{"formula": "NbWCN", "sg": "Fdd2", "xc": "LDA", "density of states within about 0.4 eV of the Fermi level [states/eV per atom]": 0.138, "energy relative to the Cm order [meV/atom]": 0.240}
{"formula": "pyrite-type OsSe₂", "xc": "SCAN", "remark": "doubtful", "density of states within about 0.4 eV of the Fermi level [states/eV per atom]": 0.052}
{"formula": "W3Si", "sg": "P42/nbc", "xc": "BLYP", "density of states within about 0.4 eV of the Fermi level [states/eV per atom]": 0.553}
{"formula": "LaBi₂", "sg": "Cmce", "xc": "PBE+D3(BJ)", "remark": "doubtful", "density of states within about 0.4 eV of the Fermi level [states/eV per atom]": 0.442}
{"formula": "TiTa₄NbC₆", "sg": "P3m1", "case": "+0.8% uniaxial strain along [0001]", "xc": "PBEsol", "density of states within about 0.4 eV of the Fermi level [states/eV per atom]": 0.316, "energy relative to the unstrained cell [meV/atom]": 1.031, "uniaxial stress, positive in tension [GPa]": 3.737}
{"formula": "Sc₂AlGa₃As₆", "sg": "Cm", "case": "at 1.5 GPa", "xc": "r2SCAN", "density of states within about 0.4 eV of the Fermi level [states/eV per atom]": 0.290}
{"formula": "Sr₃CoIrO₆", "sg": "R-3c", "xc": "PBEsol", "density of states within about 0.4 eV of the Fermi level [states/eV per atom]": 0.480, "spin polarisation near the Fermi level [%]": -55.26, "largest spin moment on one atom [μB]": 2.612, "experiment": "ordered moment 3.6 μB (for Co, 4 K, neutron powder diffraction)"}
{"formula": "WNb₃S₇Se", "sg": "P3m1", "case": "+1% biaxial strain in the (0001) plane", "xc": "revTPSS", "remark": "doubtful", "density of states within about 0.4 eV of the Fermi level [states/eV per atom]": 0.526}